{"formula": "6H-perovskite Ba3CaRu2O9", "xc": "r2SCAN", "remark": "not the ground state; doubtful: a missing or small moment may come from starting with too little spin, or none", "cell parameter along the c axis [Å]": 14.31, "measured": "a = 5.9, c = 14.57 Å (diffraction)"}
{"formula": "CrS2", "sg": "P-3m1", "xc": "r2SCAN+D3(BJ)", "remark": "doubtful", "cell parameter along the c axis [Å]": 5.923}
{"formula": "chalcopyrite AgAlTe2", "case": "Sn_Te, 1-in-16 replacement", "xc": "r2SCAN", "cell parameter along the c axis [Å]": 12.08, "avg. dopant–NN distance (4 neighbors) [Å]": 2.675, "lattice volume change on a per-atom basis [%]": -0.572}
{"formula": "YbRh2Si2 (ytterbium rhodium silicide)", "sg": "No. 139", "xc": "r2SCAN", "remark": "doubtful", "cell parameter along the c axis [Å]": 9.939, "measured": "a = 4.011, c = 9.861 Å (X-ray powder diffraction)"}
{"formula": "stannite-type Cu2HgSnS4", "case": "Se_Cu, 1-in-8 replacement", "xc": "PBEsol", "cell parameter along the c axis [Å]": 11.20, "avg. dopant–NN distance (4 neighbors) [Å]": 2.616, "lattice volume change on a per-atom basis [%]": 0.681}
{"formula": "WO3 (tungsten oxide)", "sg": "No. 113", "case": "Sn_W, 1-in-8 replacement", "xc": "r2SCAN", "remark": "doubtful: the cells may differ in a second way, such as a distortion that only some of them made, so their differences needn't come from the stated change", "cell parameter along the c axis [Å]": 3.871, "lattice volume change on a per-atom basis [%]": 1.535}
{"formula": "LN-type ZnTiO3", "case": "As_O, 1-in-24 replacement", "xc": "HSE06", "cell parameter along the c axis [Å]": 14.01, "avg. dopant–NN distance (4 neighbors) [Å]": 2.417, "lattice volume change on a per-atom basis [%]": 5.726}
{"formula": "zircon-type BiVO4", "case": "P_O, 1-in-24 replacement", "xc": "HSE06", "cell parameter along the c axis [Å]": 6.502, "average distance from the dopant site to its nearest neighbor [Å]": 2.242, "lattice volume change on a per-atom basis [%]": 8.905}
{"formula": "GeSbSe3", "sg": "R-3", "xc": "r2SCAN+D3(BJ)", "remark": "doubtful: two programs disagree under rev-vdW-DF2", "cell parameter along the c axis [Å]": 20.23}
{"formula": "GaBiTe2 (gallium bismuth telluride)", "sg": "No. 166", "case": "S_Te, 1-in-14 replacement", "xc": "r2SCAN", "remark": "doubtful: the k-mesh, or the interpolation on it, may be too coarse", "cell parameter along the c axis [Å]": 22.21, "lattice volume change on a per-atom basis [%]": -0.609}
{"formula": "Pt2Si (platinum silicide)", "sg": "No. 157", "case": "Nb_Pt (4-fold site), 1-in-18 replacement", "xc": "PBEsol", "cell parameter along the c axis [Å]": 3.565}
{"formula": "O1-NiO2", "sg": "No. 164", "case": "Si_Ni, 1-in-9 replacement", "xc": "r2SCAN+D3(BJ)", "remark": "doubtful", "cell parameter along the c axis [Å]": 4.431}
{"formula": "Sn2TiO4", "sg": "P42/mbc", "case": "Sc substituting for Sn, 1 in 8", "xc": "PBEsol", "cell parameter along the c axis [Å]": 5.922, "avg. dopant–NN distance (3 neighbors) [Å]": 1.958, "lattice volume change on a per-atom basis [%]": -2.976}
{"formula": "TiCu3 intermetallic", "sg": "No. 194", "case": "Mn_Cu, 1-in-18 replacement", "xc": "r2SCAN", "cell parameter along the c axis [Å]": 4.203, "avg. dopant–NN distance (12 neighbors) [Å]": 2.590, "lattice volume change on a per-atom basis [%]": -0.585}
{"formula": "Fe5Ir4 intermetallic", "sg": "No. 139", "xc": "r2SCAN", "remark": "not the ground state; doubtful: two programs disagree under PBEsol", "cell parameter along the c axis [Å]": 3.734, "average nearest-neighbor distance [Å]": 2.638, "mean interatomic distance between iron and its 12 nearest neighbouring atoms [Å]": 2.658}
{"formula": "Ti4Ge2SnPb", "sg": "No. 10", "xc": "r2SCAN", "remark": "doubtful", "cell parameter along the c axis [Å]": 7.261}
{"formula": "3R graphite (C)", "case": "Li_C, 1-in-64 replacement", "xc": "r2SCAN+rVV10", "remark": "doubtful: the k-mesh, or the interpolation on it, may be too coarse", "cell parameter along the c axis [Å]": 10.19, "lattice volume change on a per-atom basis [%]": 2.547}
{"formula": "Zr6NbMoC8 (zirconium niobium molybdenum carbide)", "sg": "No. 12", "case": "P_C (site 2 of 4), 1-in-24 replacement", "xc": "r2SCAN", "remark": "doubtful: the cells may differ in a second way, such as a distortion that only some of them made, so their differences needn't come from the stated change", "cell parameter along the c axis [Å]": 21.61, "lattice volume change on a per-atom basis [%]": 2.046}
{"formula": "InGa3SbAs3", "sg": "No. 25", "xc": "HSE06", "remark": "doubtful: two programs disagree under PBEsol", "cell parameter along the c axis [Å]": 11.83}
{"formula": "cinnabar (HgS)", "sg": "P3221", "case": "W substituting for Hg, 1 in 12", "xc": "r2SCAN+rVV10", "remark": "doubtful", "cell parameter along the c axis [Å]": 9.613}
{"formula": "ZrVAg2Ga4 intermetallic", "sg": "No. 99", "xc": "r2SCAN", "remark": "doubtful: the cells may be in different spin or electronic states, so their differences needn't come from the stated change", "cell parameter along the c axis [Å]": 9.050}
{"formula": "Bi2Si3O9", "sg": "P63/m", "case": "W substituting for Si, 1 in 6", "xc": "HSE06", "cell parameter along the c axis [Å]": 9.835, "avg. dopant–NN distance (4 neighbors) [Å]": 1.925, "lattice volume change on a per-atom basis [%]": 1.754}
{"formula": "NaAlI4", "sg": "I-4", "case": "Ga substituting for Al, 1 in 8", "xc": "HSE06", "remark": "doubtful", "cell parameter along the c axis [Å]": 11.12}
{"formula": "1T-PtS2", "case": "vanadium-for-Pt substitution, 16.7% V-doped", "xc": "r2SCAN+D3(BJ)", "remark": "doubtful", "cell parameter along the c axis [Å]": 5.080}
{"formula": "Sr2RhNi3Sb4", "sg": "C222", "xc": "r2SCAN", "cell parameter along the c axis [Å]": 10.21}
{"formula": "NiAl2O4", "sg": "I41/amd", "case": "Pb substituting for Al, 1 in 8", "xc": "PBEsol", "cell parameter along the c axis [Å]": 8.157, "avg. dopant–NN distance (6 neighbors) [Å]": 2.180, "lattice volume change on a per-atom basis [%]": 5.386}
{"formula": "H2MoO3Cl2", "sg": "No. 31", "case": "W_Mo, 1-in-4 replacement", "xc": "rev-vdW-DF2", "remark": "doubtful", "cell parameter along the c axis [Å]": 6.903}
{"formula": "La2CuZn4Al3", "sg": "P-4m2", "case": "Cd substituting for Al (4-fold site), 16.7% Cd", "xc": "r2SCAN", "remark": "doubtful", "cell parameter along the c axis [Å]": 10.45}
{"formula": "AgNCO", "sg": "No. 148", "case": "Cr_Ag, 1-in-6 replacement", "xc": "HSE06", "cell parameter along the c axis [Å]": 5.696, "avg. dopant–NN distance (2 neighbors) [Å]": 2.143, "lattice volume change on a per-atom basis [%]": -1.578}
{"formula": "BaTaRuAs2", "sg": "I-4m2", "case": "Al substituting for As, 1 in 10", "xc": "r2SCAN", "cell parameter along the c axis [Å]": 14.20, "avg. dopant–NN distance (4 neighbors) [Å]": 2.573, "lattice volume change on a per-atom basis [%]": 0.316}
{"formula": "Pb4Sn2SeTe5", "sg": "No. 156", "xc": "r2SCAN", "remark": "doubtful: the cell may not be fully relaxed", "cell parameter along the c axis [Å]": 22.30}
{"formula": "BaCaCuBiO5", "sg": "No. 99", "case": "Cl_O (4-fold site), 1-in-20 replacement", "xc": "r2SCAN", "cell parameter along the c axis [Å]": 8.992, "avg. dopant–NN distance (2 neighbors) [Å]": 2.498, "lattice volume change on a per-atom basis [%]": 3.876}